{"compound": "H2Cd2O3", "space_group": "P-3m1, #164", "method": "HSE06+D3(BJ)", "formation energy [eV per atom]": -1.06}
{"compound": "Ga4NP2Sb", "space_group": "P3m1, #156", "system": "[1-100] axis strained uniaxially by -2%", "method": "HSE", "density of states within about 0.2 eV of the Fermi level [states/eV per atom]": 0.055, "energy relative to the unstrained cell [meV/atom]": 2.407, "uniaxial stress, positive in tension [GPa]": -2.201}
{"compound": "Hg5S3Te2", "space_group": "I-4m2, #119", "method": "PET-MAD-S 1.6 (machine-learned potential)", "shear modulus (Hill average) [GPa]": 13.41, "Young's modulus (Hill average) [GPa]": 36.73, "elastic constant C11 [GPa]": 73.25, "elastic constant C12 [GPa]": 27.14, "elastic constant C13 [GPa]": 41.82, "elastic constant C33 [GPa]": 53.84}
{"compound": "TiAuCl6", "space_group": "P-1, #2", "method": "MS0", "remark": "doubtful: it includes the strain energy of another functional's geometry", "formation energy [eV per atom]": -1.04}
{"compound": "moncheite (platinum ditelluride)", "method": "GGA-PBEsol", "volume [Å³ per atom]": 24.2, "experiment": "volume = 24.43 Å³/atom (diffraction)"}
{"compound": "STO", "space_group": "R3c, #161", "method": "GGA-PBEsol", "remark": "without LO-TO splitting", "highest zone-center phonon frequency [cm⁻¹]": 823, "experiment": "SrTiO3 (cubic perovskite, Pm-3m): highest zone-centre phonon = 546 cm⁻¹ (earlier experimental reports)"}
{"compound": "VFe5", "space_group": "Cmmm, #65", "method": "GGA-PBEsol", "net magnetic moment [μB per atom]": 0.46}
{"compound": "delafossite ScCuO2", "space_group": "R-3m", "system": "-1.2% uniaxial strain along [0001]", "method": "r²SCAN", "lowest optical phonon at the zone centre (negative if imaginary) [cm⁻¹]": 130.4, "mean lattice thermal conductivity at 300 K [W/(m K)]": 24.89, "lattice thermal conductivity across the c axis at 300 K [W/(m K)]": 21.93, "lattice thermal conductivity along the c axis at 300 K [W/(m K)]": 30.79, "mean lattice thermal conductivity at 300 K with a single isotope of each element [W/(m K)]": 25.55}
{"compound": "potassium phosphide", "space_group": "P6_3/mmc, #194", "method": "HSE", "calculated band gap [eV]": 0.82}
{"compound": "TiTa3", "space_group": "P4/nmm, #129", "system": "lattice fixed to that of TiV3", "method": "WC", "calculated band gap [eV]": 0.00}
{"compound": "Y3ScO", "space_group": "Pm-3m, #221", "method": "MS2", "calculated band gap [eV]": 0.00}
{"compound": "copper diphosphide", "space_group": "P2_1/c, #14", "method": "PET-MAD-S 1.6 (machine-learned potential)", "volume [Å³ per atom]": 16.0, "experiment": "volume = 16.14 Å³/atom (diffraction)"}
{"compound": "cubic potassium cesium antimonide", "method": "DD-RSH-CAM", "calculated band gap [eV]": 1.66, "experiment": "band gap = 1.0 eV (cubic, AlCu2Mn type, p-type)"}
{"compound": "magnesium germanium nitride", "space_group": "R3m, #160", "system": "[0001] axis strained uniaxially by +0.5%", "method": "HSE", "volume [Å³ per atom]": 11.9}
{"compound": "L12 Ni3Ge", "space_group": "Pm-3m", "method": "LDA", "lowest optical phonon at the zone centre (negative if imaginary) [cm⁻¹]": 181.2}
{"compound": "bismuth oxytelluride", "space_group": "I4/mmm, #139", "system": "+0.8% (001) biaxial strain", "method": "HSE", "remark": "without LO-TO splitting", "highest zone-center phonon frequency [cm⁻¹]": 388}
{"compound": "Al5As2P3", "space_group": "R3m, #160", "system": "ε_biax = +1.5% in the (0001) plane, all other strains zero", "method": "GGA-PBEsol", "energy relative to the unstrained cell [meV/atom]": 5.783, "mean in-plane stress, positive in tension [GPa]": 2.799}
{"compound": "BeCa2O3", "space_group": "Imm2, #44", "method": "MACE-MPA-0 (machine-learned potential)", "remark": "doubtful", "shear modulus (Hill average) [GPa]": 66.42, "Young's modulus (Hill average) [GPa]": 168.7, "Poisson's ratio (Hill average)": 0.270, "longitudinal speed of sound in a polycrystal [km/s]": 8.061, "transverse speed of sound in a polycrystal [km/s]": 4.524, "elastic Debye temperature [K]": 660.3}
{"compound": "wurtzite aluminum nitride", "space_group": "P6_3mc, #186", "system": "[0001] axis strained uniaxially by +1%", "method": "PBEsol+D3(BJ)", "energy relative to the unstrained cell [meV/atom]": 0.883, "uniaxial stress, positive in tension [GPa]": 3.146}
{"compound": "velikite (Cu2HgSnS4)", "method": "PET-OMAD-S (machine-learned potential)", "lowest optical phonon at the zone centre (negative if imaginary) [cm⁻¹]": 41.12}
{"compound": "GaAl2As2P", "space_group": "Cm", "method": "GW (G0W0@HSE06)", "calculated smallest direct gap [eV]": 2.470}
{"compound": "CaNbNO2", "space_group": "P4mm, #99", "method": "rSCAN", "remark": "doubtful: it includes the strain energy of another functional's geometry", "formation energy [eV per atom]": -2.52}
{"compound": "KYS2", "space_group": "P-3m1, #164", "method": "r²SCAN", "calculated smallest direct gap [eV]": 3.454}
{"compound": "FrKF2", "space_group": "R-3m, #166", "system": "ε_biax = -3.6% in the (0001) plane, all other strains zero", "method": "GGA-PBEsol", "calculated smallest direct gap [eV]": 5.441}